DFT-PBEsol gives cubic Laves phase TaCr2 (+1.5% biaxial strain in the (111) plane) an average volume per atom of 13.6 Å^3/atom. In the lab, unstrained TaCr2 (P63/mmc) shows a volume of 14.11 Å³/atom (diffraction).
DFT-PBEsol gives Rh4Sn7Pb (space group P-43m) an average volume per atom of 21.4 Å^3/atom.